tetragonal AlMn5Si2 (I4/mmm, No. 139), in the Mn5Ga2Al lattice by rVV10 -> net spin moment 1.0 μB per atom
trigonal Au2CoCu3Sn6 (P3m1, No. 156) by AM05 (remark: doubtful: it includes the strain energy of another functional's geometry) -> ΔH_f 0.0 eV atom⁻¹
cubic AlIrSrTi (F-43m, No. 216) by DFT-PBEsol (remark: doubtful) -> ε_s 63
wolframite-type nickel molybdate (P2/c, No. 13), ε_[010] = -0.8%, uniaxial by DFT-HSE06 -> average volume per atom 11 Å³ per atom
triclinic C10H3Br2Cl2IN2 (P1, No. 1), pressure: 1 GPa by PBEsol+D3(BJ) -> calculated min. direct gap 2.939 eV
O (P42/mnm) by HSE06+D3 (remark: doubtful: two programs disagree under rVV10) -> average volume per atom 19 Å³ per atom
rhombohedral GeHfMg2O6 (R3, No. 146), uniaxial strain ∥ [0001]: +3.6%, transverse dimensions constant by PET-MAD-S 1.6+D3(BJ) (machine-learned potential) -> energy relative to the unstrained structure 10.63 meV per atom, applied uniaxial stress (σ > 0 for tension) 8.743 GPa
C13H16Ru (P-1), at 2 GPa by SCAN+rVV10 -> average volume per atom 7 Å³ per atom; vs experiment: C13H16Ru (P-1) at ambient pressure: volume = 8.54 Å³/atom (100 K, diffraction)
Ru3Te2 (R32) by HSEsol -> density of states within about 0.2 eV of the Fermi energy 0.606 states/eV per atom
Ca3Cu2O4Cl2 (I4/mmm), -2% biaxial strain in the (100) plane by DFT-PBEsol -> density of states within about 0.4 eV of the Fermi energy 0.148 states/eV per atom, energy relative to the unstrained structure 5.522 meV per atom, average in-plane stress (σ_xx + σ_yy)/2 (tensile > 0) -3.106 GPa
tetragonal CdNi5P (P4/mmm, No. 123) by SevenNet-l3i5 (machine-learned potential) -> ΔH_f -0.2 eV atom⁻¹
tetragonal CoGeSn2Sr (I4mm, No. 107) by DFT-PBEsol -> compression modulus 73 GPa